With r²SCAN, we obtain for the (100) surface of Cs2PdI2Cl4 in I4/mmm (16.1 Å film) a theoretical energy gap of 1.0 eV.

With HSE, we obtain for the IrLa(10-10) surface in P63/mmc (15.4 Å film) a theoretical energy gap of 0.0 eV.

Calculations on the (110) surface of Au2Ag8Zn in C2/m (7.8 Å film) with HSE yield a theoretical energy gap of 0.0 eV.

In experiments on bulk O4ScV (I41/amd), the optical gap is 3.49 eV (77 K, lowest band of the luminescence excitation spectrum). Calculations on the scheelite-type O4ScV(0 0 1) surface in I41/a (10.5 Å film) with HISS yield a theoretical energy gap of 4.9 eV.

With GGA-PBEsol, we obtain for Ba2LaO8RuSrZn in Amm2 a theoretical energy gap of 0.6 eV.

Calculations on a (110) film of Y3Au2Zn (about 13 Å thick) with optPBE-vdW yield a theoretical energy gap of 0.0 eV.

Calculations on Fe5Zn in Cmmm with r²SCAN yield a theoretical energy gap of 0.0 eV.

With SCAN, we obtain for the As2Ca2Ra(11-20) surface in P-3m1 (9.7 Å film) a theoretical energy gap of 1.3 eV.

Calculations on a slab model of the (110) surface of MgNi2Zr (about 9 Å thick, with In for the outermost Mg) with vdW-DF-cx yield a theoretical energy gap of 0.0 eV.

With HSE, we obtain for AuIrNb3V3 in R3 a theoretical energy gap of 0.0 eV.

With HISS+SOC, we obtain for the Br3Cs(11-20) surface in R-3m (12.8 Å film) a theoretical energy gap of 3.5 eV.

Calculations on the Au2In3(0001) surface in P63/mmc (19.9 Å film) with HSE yield a theoretical energy gap of 0.0 eV.

With HISS, we obtain for the Cu3ScY2(1 0 1) surface in P4/mmm (12.7 Å film) a theoretical energy gap of 0.0 eV.

Measurements on YCuO2 (phase not stated) find an optical gap of 3.5 eV. Calculations on delafossite YCuO2 in R-3m with TASK yield a theoretical energy gap of 3.5 eV.

With HISS, we obtain for the Cu5Ge(1 0 0) surface in Cmmm (5.5 Å film) a theoretical energy gap of 0.0 eV.

Calculations on Al7CeInPd2 in Cm with GGA-PBEsol yield a theoretical energy gap of 0.0 eV.